Calculated properties

Compound, Symmetry, Case, experiment, Method, Remark, Total magnetic moment per atom [μ_B/atom]
CdNiO2, R-3m, -, -, PBE+U, -, 0.0
Ni2Mn3O8, Cmce, -, -, r²SCAN, -, 0.4
CrSBr, Pmmn, spins alternating (110) planes, "CrSBr (orthorhombic layered van der Waals, Pmmn): saturation moment per atom = 0.9167 μB (single crystal, in a saturating field, magnetization)", optB88-vdW, -, 0.0
HfCo3P2, P6/mmm, -, -, PBE, doubtful, 0.2
MoSn2S6, C2/m, -1% uniaxial strain along [100], -, r²SCAN+rVV10, -, 0.2
Ce4Se3O4, Amm2, -, -, PBEsol, -, 0.2
Mn2Fe3Pd7, Fmmm, -, -, PBEsol, not the ground state, 1.6
CoTi, Pm-3m, on the lattice of CoFe, -, PBE, doubtful, 0.3